r2SCAN+SOC gives Nb4V2Mo3 (No. 164) a volume of 16 Å³/atom.

rVV10 gives SnGe3PbC5 (No. 160) a volume of 15 Å³/atom.

HSE gives Rb2TlBr3 (No. 71) a volume of 41 Å³/atom.

GGA-PBEsol gives Ca2Ni4Al3Ga (No. 21) a volume of 16 Å³/atom.

r²SCAN predicts that NaLiCaMgBr6 (R3) has a volume of 27 Å³/atom.

MACE-MPA-0 (machine-learned potential) predicts that NbMo6 (R-3m) has a volume of 16 Å³/atom.

GGA-PBEsol gives Ir4Sb4SeS3 (R3) a volume of 19 Å³/atom.

GGA-PBEsol gives FeIr2Rh (No. 25) (remark: not the ground state) a volume of 13 Å³/atom.

HSE predicts that BaMgAsF (P4/nmm) has a volume of 23 Å³/atom.

PET-OMAD-S (machine-learned potential) gives Ba6SeS4 (No. 12) a volume of 35 Å³/atom.

GGA-PBEsol predicts that Pd12Al3Cd (Im-3m) has a volume of 15 Å³/atom.

GGA-PBEsol gives ZnGeN2 (No. 122) a volume of 11 Å³/atom. Experimentally, ZnGeN2 (Pna21) has a volume of 11.40 Å³/atom (diffraction).

GGA-PBEsol gives Sc2GeTe4 (No. 119) a volume of 28 Å³/atom.

r2SCAN+D3(BJ) predicts that In2TeSe (No. 164) has a volume of 33 Å³/atom.

r²SCAN gives Ga2Al2S2Te3Se (No. 1) a volume of 28 Å³/atom.

MACE-MPA-0 (machine-learned potential) predicts that TaTi2Mo5 (No. 131) has a volume of 16 Å³/atom.

PET-OMat-S (machine-learned potential) gives Hf2Zr2VN5 (C2/m) a volume of 11 Å³/atom.

PET-OMAD-S+D3(BJ) (machine-learned potential) gives Ba2Bi2LiAgS2Se4 (Amm2) a volume of 24 Å³/atom.

MACE-MPA-0 (machine-learned potential) gives Cu2SbPS6 (No. 8) a volume of 25 Å³/atom.

DFT-LDA predicts that Sn3S2Se4 (No. 12) has a volume of 24 Å³/atom.

r²SCAN predicts that BaY2NiO5 (Immm) (remark: not the ground state) has a volume of 14 Å³/atom. Experiment gives it a volume of 13.63 Å³/atom (294 K, diffraction).

SevenNet-0 (machine-learned potential) predicts that LaCuO3 (R-3c) has a volume of 12 Å³/atom. In the lab, it shows a volume of 11.54 Å³/atom (diffraction).

rev-vdW-DF2 gives SnGeSeTe (No. 6) a volume of 28 Å³/atom.

r²SCAN gives BeZnTe2 (No. 33) a volume of 25 Å³/atom.

MACE-MPA-0 (machine-learned potential) gives Hg4SSe3 (Amm2) a volume of 30 Å³/atom.

r²SCAN predicts that ZrTiSn (No. 139) has a volume of 21 Å³/atom.

HISS gives MgZr6Sn (No. 187) a volume of 22 Å³/atom.

GGA-PBEsol predicts that Rb2SnI6 (No. 14) has a volume of 41 Å³/atom. In experiments on Rb2SnI6 (Fm-3m), the volume is 43.36 Å³/atom (diffraction).

SevenNet-l3i5 (machine-learned potential) gives In2Sb4O8BrCl (I4/mmm) a volume of 16 Å³/atom.

r²SCAN predicts that Sr2LaTaO6 (No. 12) has a volume of 15 Å³/atom.

r²SCAN gives LaYPt2 (Amm2) a volume of 24 Å³/atom.

GGA-PBEsol predicts that CaMoO4 (No. 141) has a volume of 15 Å³/atom. When CaMoO4 (I41/a) is measured, the volume is 12.99 Å³/atom (298 K, diffraction).